Computed values

| Formula | Space group | System | Method | Remark | Result | measured |
|---|---|---|---|---|---|---|
| GdSbO$_4$ | I4$_1$/a, No. 88 | - | DFT-PBEsol | - | electron effective mass 0.40 m_0 | - |
| Ba2BiTaO6 | Pmm2 | -2% uniaxial strain along [010] | vdW-DF-C09 | - | calculated E$_g$ 1.9 eV | Ba2BiTaO6 (R-3): band gap = 3.2 eV (film, 40 nm, optical absorption) |
| Au4Ni2Li3 | C2/m | - | DFT-PBEsol | - | formation energy from the elements -0.2 eV atom⁻¹ | - |
| MgAuSn2 | Cmcm | - | PET-OMat-S (machine-learned potential) | without LO-TO splitting | highest phonon wavenumber at q = 0 (without LO–TO splitting) 150 cm^-1 | - |
| Ti$_3$Co$_3$Ge$_2$Si | P-62m, No. 189 | - | PET-OMat-S (machine-learned potential) | - | bulk modulus B 168 GPa | - |
| C$_6$H$_8$As$_2$ | P2$_1$/c, No. 14 | - | PBEsol+D3(BJ) | - | calculated smallest direct gap 1.023 eV | - |
| CdMg$_4$SeTe$_4$ | Imm2, No. 44 | - | DFT-PBEsol | - | formation energy from the elements -0.8 eV atom⁻¹ | - |
| AgCNO | Pnnm, No. 58 | - | DD-r2SCANH | - | calculated smallest direct gap 4.870 eV; median ħω of optical transitions 11.07 eV | - |
| MnCoGa | I4mm | - | DFT-r2SCAN | - | D(E) averaged from about 0.2 eV below to about 0.2 eV above E$_F$ 0.177 states/eV per atom; avg. Fermi velocity v$_F$ 9.341 10⁵ m/s; spin polarisation of the electronic states near the Fermi level 91.12 %; maximum local spin moment 3.624 μ_B; M$_{orb}$ for the most magnetic atomic species 0.015 μ_B | - |
| K$_2$CdGeTe$_4$ | I-42m, No. 121 | - | MACE-MPA-0 (machine-learned potential) | - | volume 36 A^3/atom | - |
| intermetallic Co$_5$PtAl$_6$ | Cmmm, No. 65 | - | DFT-r2SCAN | - | reflectivity at 589 nm 41.80 %; 589 nm refractive index 2.753; extinction coefficient at 589 nm 2.199; 193 nm refractive index 2.383; extinction coefficient at 193 nm 2.034 | - |
| intermetallic Mn$_3$Co$_2$PtNi$_2$ | Fmm2, No. 42 | (001) biaxial strain, ε$_∥$ = +2.4%, ε$_⊥$ = 0 | HSEsol | doubtful: the run may have ended in a false, metastable or unconverged electronic or spin state | magnetic moment 0.0 μB/atom | - |
| intermetallic BaBi$_2$ | Fd-3m, No. 227 | - | DFT-r2SCAN | - | D(E) averaged from about 0.2 eV below to about 0.2 eV above E$_F$ 0.574 states/eV per atom | - |
| cadmium mercury zinc selenide Cd$_2$Hg$_2$ZnSe$_5$ | I-4m2, No. 119 | [001] axis strained uniaxially by +1% | DFT-PBEsol | - | strain energy 0.189 meV atom⁻¹; longitudinal stress in uniaxial tension (+) or compression (−) 0.273 GPa | - |
| C$_6$F$_4$I$_2$ | P2$_1$/c, No. 14 | -2% biaxial strain parallel to (001) | DD-r2SCANH | - | calculated smallest direct gap 5.632 eV | - |
| K$_4$NaLiB$_2$P$_4$ | Cm, No. 8 | under 3 GPa | r2SCANh | - | calculated E$_g$ 2.7 eV | - |
| HgIn4Sb4Se | R3m | +1.6% uniaxial strain along [11-20] | DFT-PBEsol | - | strain energy 1.217 meV atom⁻¹; longitudinal stress in uniaxial tension (+) or compression (−) 0.770 GPa | - |
| In$_4$S$_2$Se$_3$Te | Pm, No. 6 | under 3 GPa | rev-vdW-DF2 | - | reflectivity at 589 nm 37.23 %; 589 nm refractive index 3.860; extinction coefficient at 589 nm 0.990; 193 nm refractive index 1.646; extinction coefficient at 193 nm 2.175 | - |
| zinc lead fluoride ZnPbF$_6$ | P-3, No. 147 | - | DFT-HSE06 | - | calculated smallest direct gap 2.729 eV | - |
| Hf$_3$Si$_5$Ge | C2, No. 5 | - | DFT-HSE06 | - | formation energy from the elements -0.5 eV atom⁻¹ | - |
| intermetallic Mg$_2$ZrCu | I4/mmm, No. 139 | - | TM | doubtful: it includes the strain energy of another functional's geometry | formation energy from the elements -0.1 eV atom⁻¹ | - |
| InAl$_2$N$_2$Sb | Cm, No. 8 | - | DFT-PBEsol | - | formation energy from the elements -0.4 eV atom⁻¹ | - |
| lanthanum lutetium copper oxide LaLuCu$_2$O$_4$ | P-3m1, No. 164 | - | DFT-PBEsol | - | lowest optical-branch frequency at the BZ center (negative for an imaginary mode) 24.31 cm^-1 | - |
| molybdenum(VI) oxide (MoO$_3$) | Cmcm, No. 63 | - | rVV10 | doubtful | b 14.41 Å | - |